InBi2O4Br in P4/mmm, No. 123
functional: DFT-r2SCAN
remark: without LO-TO splitting
highest Γ-point phonon frequency: 554 cm-1

Cu2CdZnO4 in I-42m, No. 121
functional: PET-OMat-S (machine-learned potential)
remark: without LO-TO splitting
highest Γ-point phonon frequency: 520 cm-1

Ga3BNAs3 in Pmm2, No. 25
functional: DFT-PBEsol
remark: without LO-TO splitting
highest Γ-point phonon frequency: 602 cm-1

ScAl2N3 in I-4m2, No. 119, -0.75% [100] uniaxial strain
functional: DFT-r2SCAN
remark: without LO-TO splitting
highest Γ-point phonon frequency: 770 cm-1

B19 WIr in Pmma, No. 51, biaxially strained by -1.5% in the (100) plane
functional: PET-OMat-S (machine-learned potential)
remark: without LO-TO splitting
highest Γ-point phonon frequency: 193 cm-1

Cd2AsI in I-42d, No. 122, lattice fixed to that of Cd2AsBr
functional: HISS
remark: without LO-TO splitting
highest Γ-point phonon frequency: 274 cm-1

AgB in I4/mmm
functional: DFT-PBEsol
remark: without LO-TO splitting
highest Γ-point phonon frequency: 985 cm-1

AsP in P-3m1, No. 164
functional: DFT (LDA)
remark: doubtful: it relaxed to a cell whose proportions differ from the given one's by over 8%; without LO-TO splitting
highest Γ-point phonon frequency: 413 cm-1

Sc3MgO in Pm-3m, No. 221
functional: vdW-DF-C09
remark: without LO-TO splitting
highest Γ-point phonon frequency: 427 cm-1

SrCa3Ag in Pm-3m, No. 221
functional: DFT-PBEsol
remark: without LO-TO splitting
highest Γ-point phonon frequency: 207 cm-1

CuIn in P63/mmc, +3% uniaxial strain along [1-100]
functional: DFT-HSE06
remark: doubtful: the k-mesh, or the interpolation on it, may be too coarse; without LO-TO splitting
highest Γ-point phonon frequency: 212 cm-1

PbCdSnS3 in P3m1
functional: HISS
remark: without LO-TO splitting
highest Γ-point phonon frequency: 260 cm-1

chalcopyrite ZnSiP2 in I-42d, +0.8% uniaxial strain along [100]
functional: DFT-PBEsol
remark: without LO-TO splitting
highest Γ-point phonon frequency: 481 cm-1
lab value: unstrained ZnSiP2 (I-42d): highest zone-centre phonon 494 cm⁻¹ (optical phonon spectroscopy)

Ni2Ga2Al in P-3m1, +1% biaxial strain in the (0001) plane, other dimensions held
functional: DFT-PBEsol
remark: without LO-TO splitting
highest Γ-point phonon frequency: 345 cm-1

Li2HfI6 in R-3, No. 148
functional: r²SCAN+D3(BJ)
remark: without LO-TO splitting
highest Γ-point phonon frequency: 240 cm-1

NbO in Pm-3m, No. 221, +1% [111] uniaxial strain
functional: PET-OMat-S (machine-learned potential)
remark: without LO-TO splitting
highest Γ-point phonon frequency: 493 cm-1

Ag2In in Cmcm, No. 63, biaxially strained by -0.75% in the (001) plane
functional: DFT-HSE06
remark: without LO-TO splitting
highest Γ-point phonon frequency: 153 cm-1

MgHfAg4 in Cmmm, No. 65, pressurized to 6 GPa
functional: DFT-r2SCAN
remark: without LO-TO splitting
highest Γ-point phonon frequency: 253 cm-1

MnFeZn2 in Fm-3m, No. 225
functional: DFT-HSE06
remark: without LO-TO splitting
highest Γ-point phonon frequency: 217 cm-1

La2NiTe in R-3m, No. 166
functional: PET-OMat-S (machine-learned potential)
remark: without LO-TO splitting
highest Γ-point phonon frequency: 143 cm-1

BeZnGe2As4 in I-4, +4.5% shear strain between [100] and [001]
functional: DFT-PBEsol
remark: without LO-TO splitting
highest Γ-point phonon frequency: 525 cm-1

rock-salt CaO in Fm-3m, No. 225
functional: BLYP+D3
remark: without LO-TO splitting
highest Γ-point phonon frequency: 286 cm-1
lab value: highest zone-centre phonon 295 cm⁻¹ (infrared dielectric response)

Ta2CrRu in Fm-3m, No. 225
functional: DFT-HSE06
remark: without LO-TO splitting
highest Γ-point phonon frequency: 292 cm-1

Rb2CdCl2Br2 in I4/mmm, No. 139
functional: DFT-HSE06
remark: without LO-TO splitting
highest Γ-point phonon frequency: 219 cm-1

Mg2SnGeAs4 in I-4, No. 82
functional: DFT-r2SCAN
remark: without LO-TO splitting
highest Γ-point phonon frequency: 298 cm-1

MnVCo6Ga4 in C2/m, No. 12
functional: DFT-r2SCAN
remark: doubtful; without LO-TO splitting
highest Γ-point phonon frequency: 307 cm-1

SnTe in R-3m, +1.5% biaxial strain in the (0001) plane, other dimensions held
functional: optB88-vdW
remark: doubtful: differences from other cells or methods may come from unequal k-meshes, smearings or other settings; without LO-TO splitting
highest Γ-point phonon frequency: 156 cm-1

TaPd2Al in P4/mmm, No. 123
functional: PET-OMat-S (machine-learned potential)
remark: without LO-TO splitting
highest Γ-point phonon frequency: 280 cm-1

Mo2Al in P63/mmc, No. 194
functional: DFT-PBEsol
remark: without LO-TO splitting
highest Γ-point phonon frequency: 391 cm-1

BaHfAs2 in P63/mmc, No. 194
functional: DFT-r2SCAN
remark: without LO-TO splitting
highest Γ-point phonon frequency: 203 cm-1

Ni3Al in Fm-3m, No. 225
functional: DFT (LDA)
remark: without LO-TO splitting
highest Γ-point phonon frequency: 341 cm-1

rhombohedral BaBiO3 in R-3, -1.6% uniaxial strain along [0001]
functional: PET-OMat-S (machine-learned potential)
remark: without LO-TO splitting
highest Γ-point phonon frequency: 468 cm-1
lab value: unstrained BaBiO3 (monoclinic distorted perovskite, C2/m): highest zone-centre phonon 570 cm⁻¹ (Raman scattering)